{"formula": "cubic AlZrAu2(211) surface", "sg": "No. 225", "xc": "r2SCAN", "E_surf [J/m^2]": 1.30}
{"formula": "BaAgSeF", "sg": "P4/nmm", "xc": "HSE06", "computed band gap [eV]": 2.27}
{"formula": "tetragonal Ga3Nb5", "sg": "No. 140", "xc": "PBEsol", "magnetic moment per atom [μ_B/atom]": 0.00}
{"formula": "chalcopyrite-type ZnSiP2", "expt.": "band gap 2.07 eV (experimental pseudodirect gap quoted from Landolt-Börnstein)", "xc": "HSE06", "computed band gap [eV]": 1.96}
{"formula": "Co2Ga", "sg": "Cmcm", "xc": "r2SCAN", "magnetic moment per atom [μ_B/atom]": 1.01}
{"formula": "orthorhombic Ga3PdCa2", "sg": "No. 44", "case": "spin polarization neglected", "xc": "r2SCAN", "ΔH_f [eV per atom]": -0.64}
{"formula": "trigonal AlFeKH6", "sg": "No. 149", "xc": "HSE06", "computed band gap [eV]": 3.54}
{"formula": "hexagonal MgCsCl3", "sg": "No. 194", "expt.": "band gap 8.5 eV", "xc": "HSE06", "computed direct gap E_g^dir [eV]": 6.80}
{"formula": "monoclinic Cs4AsH", "sg": "No. 15", "xc": "HSE06", "computed band gap [eV]": 0.83}
{"formula": "Co2Sn3Se3", "sg": "R-3", "case": "(10-11) surface, no spin", "xc": "r2SCAN", "workfunction [eV]": 4.54}
{"formula": "monoclinic Ni3LiO4", "sg": "No. 12", "xc": "r2SCAN+U", "theoretical density [g/cm3]": 5.81, "energy relative to the most stable decomposition products [meV/atom]": 7}
{"formula": "cubic Mn4C", "sg": "No. 221", "xc": "r2SCAN", "computed band gap [eV]": 0.00}
{"formula": "layered alpha-AlLiO2", "xc": "derived from diffusion Monte Carlo on cohesion (with LDA's fixed nodes) and from the RPA on formation and cohesion (on r2SCAN's orbitals)", "RPA underestimation of the cohesive energy [eV per atom]": 0.24}
{"formula": "tetragonal TaHf4ScGe4(110) surface", "sg": "No. 83", "xc": "r2SCAN", "E_surf [J/m^2]": 1.76}
{"formula": "hexagonal In2CaP2", "sg": "No. 194", "xc": "G0W0@HSE06", "lowest direct QP gap from one-shot GW starting from HSE06 [eV]": 1.52, "excess of the smallest direct quasiparticle bandgap over the fundamental one in one-shot GW from HSE06 [eV]": 0.12}
{"formula": "MgCu4Sn-type Ni4MgGd", "xc": "r2SCAN+DMFT at 600 K with a fixed double counting, paramagnetic", "DMFT gap in the paramagnetic phase [eV]": 0.0, "mass enhancement m*/m from DFT+DMFT": 1.44, "linear specific-heat coefficient γ (DMFT, per f.u.) [mJ/(mol K²)]": 12.5, "largest DMFT instantaneous local moment m_inst along the spin quantisation axis [Bohr magnetons]": 0.97, "maximum persistent local magnetic moment along one axis in the paramagnetic state (DMFT) [Bohr magnetons]": 0.09}
{"formula": "ZrAgIn", "sg": "F-43m", "xc": "r2SCAN", "magnetic moment per atom [μ_B/atom]": 0.00}
{"formula": "rhombohedral ordered MgSe0.5S0.5", "sg": "No. 160", "xc": "HSE06", "computed direct gap E_g^dir [eV]": 3.73, "computed energy gap including spin-orbit interaction [eV]": 3.60}
{"formula": "rhombohedral Ni7Ca3B2", "sg": "No. 166", "expt.": "volume 13.71 Å³/atom (diffraction)", "xc": "r2SCAN", "V/N [Å3/atom]": 13.2}
{"formula": "BiInO3", "sg": "Pna21", "xc": "HSE06", "computed direct gap E_g^dir [eV]": 4.31}
{"formula": "MgMoF6", "sg": "R-3", "xc": "r2SCAN+U", "computed band gap [eV]": 1.95}
{"formula": "MgNi2-type Fe2Zr", "expt.": "Fe2Zr (Fd-3m): net moment 1.15 μB/atom (at 4.2 K, from the saturation magnetisation, on a single crystal)", "xc": "r2SCAN", "magnetic moment per atom [μ_B/atom]": 1.21}
{"formula": "monoclinic AlTb4Te3", "sg": "No. 13", "xc": "r2SCAN+rVV10", "ΔH_f [eV per atom]": -1.31}
{"formula": "Li2(BF4)F", "sg": "I41/amd", "xc": "diffusion Monte Carlo on cohesion (with LDA's fixed nodes, against r2SCAN+rVV10)", "DMC correction to the cohesive energy [eV per atom]": 0.00}
{"formula": "tetragonal Al5Co", "sg": "No. 140", "xc": "PBEsol+DMFT at 600 K with a fixed double counting, paramagnetic", "DMFT gap in the paramagnetic phase [eV]": 0.0, "mass enhancement m*/m from DFT+DMFT": 1.07, "linear specific-heat coefficient γ (DMFT, per f.u.) [mJ/(mol K²)]": 4.4, "largest DMFT instantaneous local moment m_inst along the spin quantisation axis [Bohr magnetons]": 1.32, "maximum persistent local magnetic moment along one axis in the paramagnetic state (DMFT) [Bohr magnetons]": 0.05}
{"formula": "cubic MgKBO3", "sg": "No. 198", "xc": "diffusion Monte Carlo on cohesion (with LDA's fixed nodes, against r2SCAN)", "DMC correction to the cohesive energy [eV per atom]": -0.04}
{"formula": "Ag2CdBr4", "sg": "I-42m", "xc": "r2SCAN+rVV10", "G [GPa]": 3, "E-modulus [GPa]": 8}
{"formula": "IrAg8", "sg": "I4/mmm", "case": "(110) surface", "xc": "r2SCAN", "workfunction [eV]": 4.26}
{"formula": "Na2ZnO2", "sg": "P21/c", "xc": "r2SCAN", "theoretical density [g/cm3]": 3.69, "energy relative to the most stable decomposition products [meV/atom]": -4, "cohesion energy [eV per atom]": 3.40}
{"formula": "orthorhombic In2Te", "sg": "No. 62", "expt.": "In2Te (phase not stated): density 6.47 g/cm³", "xc": "r2SCAN+rVV10", "theoretical density [g/cm3]": 6.14, "energy relative to the most stable decomposition products [meV/atom]": 116, "cohesion energy [eV per atom]": 2.78, "electronic density of states at the Fermi level N(E_F) [per eV per atom]": 0.21}
{"formula": "tetragonal In2GeTe(102) surface", "sg": "No. 122", "xc": "r2SCAN", "E_surf [J/m^2]": 0.49}
{"formula": "tetragonal CuZr4Ge", "sg": "No. 124", "xc": "r2SCAN", "first-step H2 uptake by mass [%]": 0.52}